First-principles data

| crystal | symmetry | case | expt. | theory | remark | result |
|---|---|---|---|---|---|---|
| SrCrP2O7 | P2_1/c, monoclinic | - | - | r2SCAN+U | the magnetic order is undecided | magnetic moment per atom 0.00 Bohr magnetons per atom |
| wurtzite MnO | P63mc | - | - | r2SCAN+U | - | magnetic moment per atom 0.00 Bohr magnetons per atom |
| Li4SrBi2 | R-3m, rhombohedral | - | - | r2SCAN+rVV10 | - | calculated density 5.22 g/cm³; E_hull (compound itself excluded from the hull) -4 meV/atom; cohesive energy 2.72 eV/atom |
| Sr2GeO3Se | Cmc2_1, orthorhombic | - | - | r2SCAN+rVV10 | - | magnetic moment per atom 0.00 Bohr magnetons per atom |
| CoPO4·H2O | P-1, triclinic | - | - | r2SCAN+U | - | magnetic moment per atom 0.00 Bohr magnetons per atom |
| NaAl2SbTe2 | I-4m2, tetragonal | - | - | HSEsol | - | heat of formation -0.58 eV/atom |
| KMnCrBr6 | Pc, monoclinic | - | - | r2SCAN+U | - | heat of formation -1.21 eV/atom |
| SrBeAs2 | Imm2, orthorhombic | - | - | r2SCAN meta-GGA | - | volume per atom 21.1 Å³/atom |
| CsTc2Br9 | P-6m2, hexagonal | - | - | r2SCAN+rVV10 | - | heat of formation -0.81 eV/atom |
| RbCrF4 | P4/mmm, tetragonal | - | - | r2SCAN+rVV10 | - | maximum on-site magnetic moment 2.35 Bohr magnetons; μ_0M_s 0.00 T; energy by which FM order is favored over the best competing order -44 meV per magnetic atom |
| N2S4O4 | P1, triclinic | - | - | PBE+D3 | - | volume per atom 17.2 Å³/atom |
| K2AgPdCl6 | Fm-3m, cubic | - | - | r2SCAN+rVV10 | - | calculated density 3.42 g/cm³; E_hull (compound itself excluded from the hull) 8 meV/atom; cohesive energy 3.10 eV/atom; density of states at the Fermi level 0.20 per eV per atom |
| NH4NiBr3 | I4/mcm, tetragonal | - | - | r2SCAN meta-GGA | - | maximum on-site magnetic moment 1.46 Bohr magnetons; μ_0M_s 0.00 T; energy by which FM order is favored over the best competing order -211 meV per magnetic atom |
| Mg2Ni2H | P4/mmm, tetragonal | - | - | DFT (PBE) | - | magnetic moment per atom 0.00 Bohr magnetons per atom |
| Ca2Co4GaSi3 | P4mm, tetragonal | - | - | r2SCAN meta-GGA | - | computed band gap 0.00 eV |
| TaCo2IrH | P4/mmm, tetragonal | - | - | r2SCAN meta-GGA | - | maximum on-site magnetic moment 0.66 Bohr magnetons; μ_0M_s 0.20 T; magnitude of the spin polarisation of the Fermi-level density of states 62 %; energy by which FM order is favored over the best competing order 36 meV per magnetic atom |
| Ba2CuPdO4 | P2_1/m, monoclinic | temperature: 1600 | - | PET-OMat, by classical dynamics at 300 K | - | linear expansion coefficient α at 300 K from uMLIP molecular dynamics 16.6 ×10⁻⁶ K⁻¹ |
| LiNiBr3 | R3c, rhombohedral | - | - | r2SCAN+U+rVV10 | - | volume per atom 21.8 Å³/atom |
| LiPbF3 | P6_3, hexagonal | - | - | r2SCAN+rVV10 | - | heat of formation -2.80 eV/atom |
| NbSe2Br2 | C2/m | - | volume 25.58 Å³/atom (293 K, diffraction) | r2SCAN meta-GGA | - | volume per atom 27.4 Å³/atom |
| Sc4Ta3N5 | P-3m1, trigonal | - | - | r2SCAN, from the Fermi surface | - | ⟨ωp⟩ 2.74 eV |
| CaGd2O4 | Cmcm, orthorhombic | - | - | r2SCAN meta-GGA | - | magnetic moment per atom 0.00 Bohr magnetons per atom |
| BiVO4 (bismuth vanadium tetraoxide) | Pmn2_1, orthorhombic | - | BiVO4 (pucherite, Pbcn): density 6.63 g/cm³ (calculated from unit cell, X-ray) | DFT (PBE) | - | calculated density 5.11 g/cm³; E_hull (compound itself excluded from the hull) 66 meV/atom; cohesive energy 5.31 eV/atom |
| Sr3Cu2Sc2O5S2 | I4/mmm, tetragonal | - | - | r2SCAN+rVV10 | - | heat of formation -2.70 eV/atom |